[DFT (PBE)] Se5Ta2 (I4/mmm, tetragonal), same cell size and shape as Ta2S5: density of states within about 0.2 eV of the Fermi level = 0.450 states/eV per atom
[MACE-MPA-0 (machine-learned potential)] Li2MgNb2O7 (I4/mmm, tetragonal): formation energy = -2.48 eV/atom
[HSE06@PBE] AsIZn2 (R3m, rhombohedral), (0001) biaxial strain, ε_∥ = +2%, ε_⊥ = 0: calculated band gap = 1.12 eV
[rev-vdW-DF2] CrS4V (P-6m2, hexagonal), (0001) in-plane biaxial strain of +0.75%: calculated band gap = 0.00 eV
[PBE+D3(BJ)] ordered HfS1.2Se0.8 (Cm, monoclinic): shortest distance from Hf to its first shell of neighbours = 2.529 Å, longest distance from Hf to its first shell of neighbours = 2.674 Å
[DFT (PBE)] ordered Hf0.5Zr0.5O2 (Pc, monoclinic), uniaxially strained by +1% along [001] (remark: doubtful: differences from other cells or methods may come from unequal k-meshes, smearings or other settings): electron effective mass = 1.80 m_e
[DFT (PBE)] 2H delafossite copper indium oxide: volume = 14.3 Å³/atom [observed: CuInO2 (R-3m): volume 13.60 Å³/atom (diffraction)]
[rVV10] Ge2In2O5 (P-3m1) (remark: doubtful): hole mass (harmonic mean over directions) = 1.232 m_e
[PET-OMat-S (machine-learned potential)] HfTiC2 (P4/mmm): lowest optical phonon at the zone centre (negative if imaginary) = 213.4 cm⁻¹
[PBE+D3(BJ)] MgO4Sn3 (Cm, monoclinic), uniaxially strained by +2.4% along [001]: lowest optical phonon at the zone centre (negative if imaginary) = 23.19 cm⁻¹
[r2SCAN+D3(BJ)-ATM] HfO8Si3 (C222, orthorhombic) (remark: doubtful): hole mass (harmonic mean over directions) = 2.354 m_e
[PBE0@PBE] gallium(III) oxide (Ga2O3) (R-3, rhombohedral): calculated band gap = 5.15 eV [observed: Ga2O3 (β, monoclinic): band gap 4.6 eV (direct, approximate)]